First-principles data

Compound	Space group	System	Functional	Remark	Result	experiment
ZrNi$_4$Ga	F$\bar{4}$3m	neutral V$_{\mathrm{Ni}}$ defect, 24-atom cell	r2SCAN-L	-	mean density of states in a window of roughly ±0.4 eV centred on E$_F$ 0.830 states/eV per atom	-
ordered GaP$_{0.5}$As$_{0.5}$	-	(0001) slab, about 13 Å thick, with Al for the outermost Ga	GGA-PBEsol	-	mean density of states in a window of roughly ±0.2 eV centred on E$_F$ 0.623 states/eV per atom	-
SrZnO2	P3121	P substituting for O, 1 in 18	HSE	-	calculated energy of the lowest unoccupied state relative to the highest occupied state 1.530 eV; net μ$_{spin}$ per cell 1 μB; max. atomic spin moment m$_s$ 0.404 μB	-
Sr$_3$Ag$_2$Zn$_2$P$_4$	P$\bar{3}$m1	Te$_{\mathrm{P}}$ defect (3-fold site), 1 in 12	r²SCAN	-	unit cell dimension a 4.350 Å; c-axis lattice parameter 15.35 Å; average distance from the dopant site to its 3 nearest neighbors 2.725 Å; ΔV$_{atom}$/V$_{atom}$ 2.640 %	-
Ta$_5$Mo$_4$Fe	P4/mmm	neutral V$_{\mathrm{Mo}}$ defect (8-fold site), 40-atom cell	GGA-PBEsol	-	mean density of states in a window of roughly ±0.4 eV centred on E$_F$ 0.754 states/eV per atom; spin polarisation of the electronic states near the Fermi level 6.44 %; net μ$_{spin}$ per cell 2.356 μB; max. atomic spin moment m$_s$ 0.970 μB	-
CuV2O6	P-1	-	WC	doubtful: it includes the strain energy of another functional's geometry	formation enthalpy -1.97 eV per atom	-
InAl$_2$P$_2$As	P6$_3$mc	Si$_{\mathrm{As}}$ defect, 1 in 8	LDA	doubtful: the moment doesn't fit the electron count, so bands are partly filled on this k-mesh	net μ$_{spin}$ per cell 0.514 μB; max. atomic spin moment m$_s$ 0.182 μB	-
Co$_2$C	Pnnm	-	HSE	-	volume per atom 8.6 A^3/atom	volume 9.38 Å³/atom (diffraction)
V2FePt6	P-62m	-	SevenNet-0 (machine-learned potential)	not the ground state	stiffness matrix element C44 25.34 GPa; Poisson's ratio (Hill) 0.407; polycrystalline P-wave velocity 4.091 km s⁻¹; polycrystalline transverse sound velocity 1.618 km s⁻¹; elastic Debye temperature θ$_D$ 223.3 K	-
NbSnPt$_2$S$_8$	C2/m	neutral Sn$_{\mathrm{Pt}}$ defect, 24-atom cell, from the pure elements	TM	doubtful: it includes the strain energy of another functional's geometry	E$_f$ -0.69 eV	-
VTaO$_4$	C2/m	neutral Ta$_{\mathrm{i}}$ defect, 36-atom cell	HSE	-	maximum host-atom displacement Δr$_{max}$ 0.786 Å	-
InAl$_4$As$_2$Sb$_3$	Cm	-	SevenNet-0+D3(BJ) (machine-learned potential)	-	bulk modulus 57 GPa	-
IrPTe	Pbca	Sn$_{\mathrm{P}}$ defect, 1 in 8	r²SCAN	-	substitution energy E$_{sub}$ 1.69 eV	-
δ′-SrSiO$_3$	P2$_1$/c	H$_{\mathrm{O}}$ defect (site 3 of 6), 1 in 24	GGA-PBEsol	-	net μ$_{spin}$ per cell 1 μB; max. atomic spin moment m$_s$ 0.095 μB	-
Bi$_4$As$_2$S$_3$	P$\bar{3}$m1	-	CAM-B3LYP	doubtful: the k-mesh, or the interpolation on it, may be too coarse	calculated largest energy gap near the Fermi level 2.715 eV; calculated energy of the lowest unoccupied state relative to the highest occupied state 2.715 eV	-
Nb$_5$Ru	P4/mmm	neutral V$_{\mathrm{Nb}}$ defect (site 1 of 3), 24-atom cell	HSE	-	mean density of states in a window of roughly ±0.4 eV centred on E$_F$ 0.629 states/eV per atom	-